DFT results

In experiments on SrSn2As2 (R-3m), the volume is 27.27 Å³/atom (diffraction). When SrSn2As2 in R-3m is calculated with r²SCAN+rVV10, the mean atomic volume is 27.5 Å3/atom.
When TlSrBr3 in Cmcm is calculated with r²SCAN+rVV10, the mean atomic volume is 34.6 Å3/atom.
When AgScSe2 in P-3m1 is calculated with r²SCAN+rVV10, the mean atomic volume is 21.4 Å3/atom.
When YInO2 in R-3m is calculated with DFT (r2SCAN), the mean atomic volume is 16.6 Å3/atom.
We ran DFT (r2SCAN) on PtRhF5 in Imma and found that its mean atomic volume is 15.4 Å3/atom.
When CsRbPtGe in P3m1 is calculated with r²SCAN+rVV10, the mean atomic volume is 36.8 Å3/atom.
As measured, TlHgAsS3 (Cmce) has a volume of 25.02 Å³/atom (diffraction). We ran r²SCAN+rVV10 on TlHgAsS3 in Cmce and found that its mean atomic volume is 25.1 Å3/atom.
When ScZrCN in P4/nmm is calculated with DFT (r2SCAN), the mean atomic volume is 12.3 Å3/atom.
When SrCu2O2 in I41/amd is calculated with DFT (r2SCAN), the mean atomic volume is 14.6 Å3/atom.
When Rb2Sn2O3 (R-3m) is measured, the volume is 23.07 Å³/atom (diffraction). We ran r²SCAN+rVV10 on Rb2Sn2O3 in P21 and found that its mean atomic volume is 24.3 Å3/atom.
We ran r²SCAN+rVV10 on Cs3S5 in P1 and found that its mean atomic volume is 33.2 Å3/atom.
When BiZr2F11 in Ibam is calculated with DFT (r2SCAN), the mean atomic volume is 15.2 Å3/atom.
When SrTaSbO6 in P312 is calculated with DFT (r2SCAN), the mean atomic volume is 14.5 Å3/atom.
We ran DFT-PBE on ScZr3 in I4/mmm and found that its mean atomic volume is 23.3 Å3/atom.
When LaNiGa2 in Cmcm is calculated with DFT (r2SCAN), the mean atomic volume is 19.8 Å3/atom.
Measurements on DyNiC2 (Amm2) find a volume of 12.00 Å³/atom (diffraction). When DyNiC2 in Amm2 is calculated with DFT (r2SCAN), the mean atomic volume is 12.0 Å3/atom.
When NaYPo2 in P-3m1 is calculated with r²SCAN+rVV10, the mean atomic volume is 33.7 Å3/atom.
When Cu2ZnSc2S5 in R3m is calculated with DFT (r2SCAN), the mean atomic volume is 18.4 Å3/atom.
We ran HSE06+D3 on LuOAt in C2/m and found that its mean atomic volume is 24.7 Å3/atom.
Experiment gives Ag2SeO4 (Fddd) a volume of 14.60 Å³/atom (diffraction). We ran DFT (r2SCAN) on Ag2SeO4 in Fddd and found that its mean atomic volume is 14.8 Å3/atom.
We ran DFT (r2SCAN) on Nb3WC4 in Pm-3m and found that its mean atomic volume is 11.0 Å3/atom.
When Ca2PdAu in Fm-3m is calculated with DFT (r2SCAN), the mean atomic volume is 22.6 Å3/atom.
We ran r²SCAN+U on LiMoO2 in C2/m and found that its mean atomic volume is 10.2 Å3/atom.
When Ac2Pt in R-3m is calculated with DFT (r2SCAN), the mean atomic volume is 39.4 Å3/atom.